DFT results

Task: estimate the r2SCAN result for HfTiN2O (space group I4mm) (-0.8% biaxial strain in the (110) plane) (remark: without LO-TO splitting).
Answer: highest zone-center phonon 831 cm⁻¹

Q: What does GFN1-xTB (tight binding) give for tetragonal Al₃P₂As (space group P-4m2)?
A: The lowest optical phonon at the zone centre (negative if imaginary) is 60.56 cm⁻¹.

Task: estimate the r²SCAN+SOC result for monoclinic intermetallic TaNbPt₂Pd₈ (space group C2/m).
Answer: density of states within about 0.4 eV of the Fermi level 0.602 states/eV per atom

Q: What does r2SCAN give for cubic calcium aluminum nitride Ca₃AlN (space group Pm-3m) (keeping the Ca₃GaN lattice)?
A: The calculated band gap is 0.00 eV.

Task: estimate the AM05 result for rhombohedral In₇PAs₄Sb₂ (space group R3m) (remark: doubtful: it includes the strain energy of another functional's geometry).
Answer: formation energy -0.17 eV per atom

Q: What does vdW-DF-C09 give for TiPd5P (space group P4/mmm)?
A: The formation energy is -0.60 eV per atom.

Task: estimate the HSE06 result for rhombohedral gallium aluminum nitride GaAl₃N₄ (space group R3m) (biaxial ε_∥ = +1%, (0001) plane).
Answer: calculated band gap 4.24 eV
In experiments on GaAl3N4 (alloy, P63mc), the band gap is 5.2 eV (film, doped, 295 K, photoluminescence).

Q: What does r²SCANh give for rhombohedral nickel oxide NiO (space group R-3m) (-3% [1-100] uniaxial strain)?
A: The volume is 8.9 Å³ per atom.
Measurements on unstrained NiO (Fm-3m) find a volume of 9.08 Å³/atom (diffraction).